Within PBE, a (111)-oriented film of ordered Mg₀.₂₅Cd₀.₇₅ (about 10 Å thick, with In for the outermost Cd) (remark: doubtful) is found to have a work function Φ of 3.80 eV. Ti on the Ta site in VTaC₂ (space group No. 166) (1 in 7) was studied in AM05, where its mean density of states in a window of roughly ±0.4 eV centred on EF equals 0.402 states/eV per atom. Within PBE, a neutral Si vacancy (site 1 of 2) in GeSi2N4 (space group P21/m) (28-atom cell) is found to have a mean outward displacement of first-shell atoms from the defect site of 0.115 Å and a largest displacement of a host atom of 0.158 Å. Neutral Ga on the Te site (site 1 of 2) in Ga₄Te₂SeS (space group No. 156) (32-atom cell, from the pure elements) was studied in PBE+D3(BJ), where its defect formation enthalpy ΔHf equals 2.08 eV. A neutral vacancy on the Ti sublattice (site 2 of 2) in TiSiO₄ (space group No. 3) (36-atom cell, from the pure elements) was studied in RPBE (remark: doubtful: it includes the strain energy of another functional's geometry), where its defect formation enthalpy ΔHf equals 16.09 eV. Within LDA, In₂GaAlAsN₃ (space group No. 6) is found to have a mean atomic volume of 15.3 A^3/atom. Within GFN1-xTB (tight binding), ordered Bi₂Te₁.₅Se₁.₅ (space group No. 166) is found to have an isotropic shear modulus μ (Hill approximation) of 10.39 GPa, a VRH-averaged elastic modulus E of 28.74 GPa, an elastic constant C11 of 69.60 GPa, an elastic constant C12 of 33.11 GPa, an elastic constant C13 of 32.37 GPa and an elastic constant C33 of 44.07 GPa. Within MACE-MPA-0 (machine-learned potential), an ultrathin sheet of Bi₂AsSb₃Se₄Te₅ is found to have a mixing enthalpy ΔH_mix with respect to Bi₃Sb₃Se₄Te₅ and As₃Sb₃Se₄Te₅ in the same 2D structure of 9.888 meV atom⁻¹. Hf₂ZrSnO₈ (space group No. 1) was studied in PBEsol (remark: doubtful: the cell and its end members may not have kept one structure), where its energy relative to the composition-weighted average of HfZrO₄ and HfSnO₄ in their P21 forms equals 12.12 meV atom⁻¹. Within MACE-MPA-0 (machine-learned potential), neutral Ga on the P site (site 3 of 5) in Ga₆P₅As (space group No. 156) (36-atom cell, from the pure elements) is found to have a defect formation enthalpy ΔHf of 1.52 eV. Within PBE, a neutral native Ta interstitial in Ba₂LaTaO₆ (space group No. 148) (30-atom cell) is found to have a total magnetic moment per cell of 1 Bohr magnetons and a maximum site-projected spin moment of 0.172 Bohr magnetons. SrGaAl(11-20) surface (space group No. 187) (8.7 Å film) was studied in PBEsol, where its mean nearest-neighbour distance equals 2.820 Å, its extent of the slab's atomic coordinates along the surface normal equals 6.752 Å and its minimum distance between any two atoms equals 2.499 Å. The (100) surface of ZrGeTe (space group P4/nmm) (7.7 Å film) was studied in MACE-MPA-0 (machine-learned potential), where its E_surf equals 1.02 J m-2. Within PBE0, an ultrathin sheet of SnBiSbTe₄ (space group No. 160) (1 layer) (remark: doubtful) is found to have an E_vac − E_VBM of 5.55 eV. YLuO3 (space group C2/m) was studied in r²SCAN, where its ρ equals 7.901 g/cm³, its mean nearest-neighbour distance equals 2.225 Å, its lattice parameter a equals 13.17 Å, its length of lattice vector b equals 3.615 Å, its cell parameter along the c axis equals 6.251 Å and its conventional unit cell angle β equals 118.2 degrees. Within PBEsol, ordered Hf₀.₅Ti₀.₅N (space group No. 187) is found to have a Debye temperature from elastic wave velocities of 601.1 K. Within PBE, ThCr2Si2-type LaCo₂P₂(1 0 1) surface (3.5 Å film) is found to have a mean density of states in a window of roughly ±0.2 eV centred on EF of 0.939 states/eV per atom, a DOS spin polarization near EF of -42.02 % and a maximum site-projected spin moment of 0.434 Bohr magnetons. Within LDA, PbGeTi₂O₆ (space group No. 107) (remark: doubtful: it relaxed to a cell whose proportions differ from the given one's by over 8%) is found to have a theoretical bandgap energy of 1.37 eV. Within r²SCAN, BaCo₂As₂ (space group No. 139) is found to have a mean density of states in a window of roughly ±0.2 eV centred on EF of 0.733 states/eV per atom, a DOS spin polarization near EF of 33.01 % and a maximum site-projected spin moment of 0.447 Bohr magnetons. Neutral In on the Ga site (site 5 of 5) in InGa₅N₆ (space group No. 8) (36-atom cell, from the pure elements) was studied in PBEsol+D3(BJ) (remark: doubtful: it includes the strain energy of another functional's geometry), where its defect formation enthalpy ΔHf equals 1.48 eV. Within PBEsol, BaSrZrTiO6 (space group I-4) is found to have a ΔEf of -3.31 eV per atom. When BaZnOS (Cmcm) is measured, the volume is 19.47 Å³/atom (240 K, diffraction). Within MACE-MPA-0 (machine-learned potential), BaZnOS (space group No. 63) is found to have a mean atomic volume of 20.2 A^3/atom. Within PBEsol, an ultrathin sheet of GeAs is found to have an E_vac − E_VBM of 5.25 eV. Within r²SCAN, a neutral vacancy on the Cd sublattice in ordered CdSe₀.₇₅S₀.₂₅ (space group No. 215) (32-atom cell, from the pure elements) (remark: doubtful: it includes the strain energy of another functional's geometry) is found to have a defect formation enthalpy ΔHf of 4.15 eV. tetragonal AgInSe₂(1 1 0) surface (4.3 Å film) was studied in PBE+D3 (remark: doubtful: it includes the strain energy of another functional's geometry), where its E_surf equals 0.47 J m-2. Within LDA, ordered InAs₀.₈Sb₀.₂(1 0 0) surface (space group No. 119) (8.8 Å film) is found to have an E_vac − E_VBM of 4.86 eV. Fe₃Ni₂ (space group No. 12) was studied in PBEsol, where its ΔEf equals 0.03 eV per atom. Pb on the In site in In₂GaAlO₆ (space group No. 187) (1 in 6) was studied in PBE (remark: doubtful: it includes the strain energy of another functional's geometry), where its substitution energy E_sub equals 2.38 eV. A neutral vacancy on the Si sublattice (site 1 of 2) in ordered Ge₁.₅Si₁.₅N₄ (space group No. 5) (28-atom cell, from the pure elements) was studied in PET-OMat-S (machine-learned potential), where its defect formation enthalpy ΔHf equals 10.10 eV. PdSeS(0 0 1) surface (space group No. 14) (5.6 Å film) was studied in PBEsol, where its work function Φ equals 5.03 eV. Within PBEsol, HfTa₂C₃ (space group No. 164) is found to have a mean atomic volume of 11.3 A^3/atom. GaInO₃(0001) surface (space group No. 148) (9.4 Å film) was studied in r²SCAN, where its conduction band minimum below the vacuum level equals 3.98 eV.